DFT results

We ran SevenNet-l3i5 (machine-learned potential) on simple cubic elemental bismuth (P21/m symmetry prior to optimization) and found that its average volume per atom is 35.2 Å³/atom. Experiment gives Bi (R-3m) a volume of 35.39 Å³/atom (diffraction). When ScBSb2 [P3m1, No. 156] is calculated with DFT (PBE), the average volume per atom is 23.3 Å³/atom. We ran DFT (PBEsol) on Y2Sc3AlN6 [P3m1, No. 156] and found that its mass density is 4.999 g/cc, its average nearest-neighbor distance is 2.249 Å, its a-axis lattice constant is 3.220 Å, its c is 15.68 Å and its average of the 6 shortest interatomic distances from the Al site is 2.166 Å. We ran PBE+U on Sr3PdCrO6 [C2/c, No. 15] and found that its average volume per atom is 14.3 Å³/atom.